SevenNet-l3i5 (machine-learned potential) gives a silver atom occupying a magnesium lattice site in Cs₃MgH₅ in I4/mcm, #140 (1 out of 4) a substitution energy E_sub of 1.08 eV.
GW (G0W0 from r2SCAN) predicts that Ta substituting for Mg (4-fold site) in Mg2SiO4 in Cmc21 (1 in 12) (remark: doubtful) has a calculated widest gap in the density of states around E_F of 3.366 eV. In experiments on undoped Mg2SiO4 (forsterite, Pnma), the band gap is 8.7 eV (300 K, normal-incidence specular reflectance).
HISS gives Ti3Pt4Si4 in Immm a near-Fermi-level density of states (DOS, window half-width ≈ 0.4 eV) of 0.191 states/eV per atom.
DFT (PBEsol) gives a gold atom occupying a platinum lattice site in LaIr₃Pt₂ in P6/mmm, #191 (1 out of 12) a near-Fermi-level density of states (DOS, window half-width ≈ 0.4 eV) of 0.807 states/eV per atom.
BEEF-vdW gives an ultrathin sheet of ZrBrCl in R3m, #160 (thickness of 2 layers) (remark: doubtful) an E_vac − E_VBM of 4.48 eV.
HSE06 hybrid DFT predicts that MgRu₂Al₃(101) surface in P4/mmm, #123 (film thickness 11.7 Å) has a near-Fermi-level density of states (DOS, window half-width ≈ 0.2 eV) of 0.269 states/eV per atom.
HSE06 hybrid DFT gives a hydrogen atom occupying an oxygen lattice site (site 3 of 6) in δ′-strontium metasilicate (1 out of 24) a lattice constant a of 7.543 Å, a b lattice parameter of 6.091 Å, a c-axis lattice parameter of 13.53 Å, an average distance from the impurity site to the 2 nearest atoms of 1.961 Å and a ΔV/V (per-atom volumes) of 0.953 %.
vdW-DF-cx gives a film, in (100) orientation, of Hf₂Si (dihafnium silicide) (≈10-Å-thick layer) a work function Φ of 2.65 eV.
HSE06 hybrid DFT gives a neutral vacancy on the nitrogen sublattice (site 1 of 3) in Nb₄VN₅ in P6̄m2, #187 (supercell of 40 atoms) a near-Fermi-level density of states (DOS, window half-width ≈ 0.4 eV) of 0.141 states/eV per atom.
vdW-DF2 predicts that Hf substituting for Ta in Ta2PdSe6 in C2/m (1 in 6) has a near-Fermi-level density of states (DOS, window half-width ≈ 0.4 eV) of 0.224 states/eV per atom.
DFT (PBEsol) predicts that Li₂BaMg₂Si₂ in R3̄m, #166 has a cell volume per atom of 21.9 Å³ per atom. Experimentally, Li2BaMg2Si2 (R-3m) has a volume of 22.52 Å³/atom (293 K, diffraction).
DFT (PBEsol) predicts that wolframite-type scandium orthoniobate(010) surface in P2/c, #13 (film thickness 5.7 Å) (remark: doubtful: the cells may differ in a second way, such as a distortion that only some of them made, so their differences needn't come from the stated change) has a surface formation energy of 0.83 J/m².
r2SCAN meta-GGA predicts that a neutral vacancy on the selenium sublattice (site 1 of 3) in Ti₅Se₈ in C2/m, #12 (26-atom host supercell, Se-rich regime) has an E_form of 3.53 eV.
r2SCAN meta-GGA predicts that Sc₂Pt₂Ga(100) surface in Immm, #71 (film thickness 4.2 Å) has a surface formation energy of 1.58 J/m².
DFT (PBEsol) predicts that FeNbGe₂(100) surface in P4/nmm, #129 (film thickness 3.6 Å) has a net magnetic moment μ of 0.32 μB/atom.
HISS gives Al6PAs5 in C2 a calculated minimum direct band gap of 2.402 eV and a direction-averaged hole mass m_h (harmonic mean) of 0.280 m_e.
HISS predicts that Mn₆Fe₆Co₂Ni in Cm, #8 (remark: doubtful: it includes the strain energy of another functional's geometry) has an alloy formation enthalpy from the R3m parent compounds Mn₂Fe₂Ni and Mn₂Fe₂Co of -23.45 meV per atom.
HSE06 hybrid DFT predicts that a neutral aluminum-on-phosphorus antisite in lacroixite (NaAlPO₄F) (supercell of 48 atoms) has a calculated widest gap in the density of states around E_F of 5.570 eV, a calculated gap between the highest occupied and lowest unoccupied levels of 1.579 eV, a net spin magnetization integrated over the cell of 2 Bohr magnetons and a maximum atom-resolved spin moment of 0.757 Bohr magnetons.
r2SCAN meta-GGA predicts that a neutral bismuth-on-indium antisite (site 2 of 2) in In₃BiTe₄ in I4/mmm, #139 (supercell of 32 atoms) has an average outward relaxation of the first-neighbor shell around the defect of 0.007 Å and a largest host-atom relaxation distance of 0.043 Å.
HSE06 hybrid DFT gives fluorite-type platinum dialuminide in Fm3̄m, #225 a near-Fermi-level density of states (DOS, window half-width ≈ 0.4 eV) of 0.339 states/eV per atom.
HISS+SOC gives the (110) surface of YAgS2 in C2/m (11.5 Å film) an E_vac − E_VBM of 6.35 eV.
HSE06 hybrid DFT gives Re substituting for Sn in Ca2SnO4 in Pbam (1 in 4) (remark: doubtful) a calculated widest gap in the density of states around E_F of 1.962 eV. When undoped Ca2SnO4 (Pbam) is measured, the band gap is 5.05 eV.
r2SCAN meta-GGA predicts that MgZnSiO₄ in Cm, #8 has a cell volume per atom of 11.1 Å³ per atom.
r2SCAN meta-GGA gives a neutral selenium-on-tin antisite (site 2 of 3) in Sn₃Ge₅Se₃Te₅ in Pm, #6 (supercell size: 32 atoms, reference: pure elements) (remark: doubtful: it includes the strain energy of another functional's geometry) an E_form of 0.88 eV.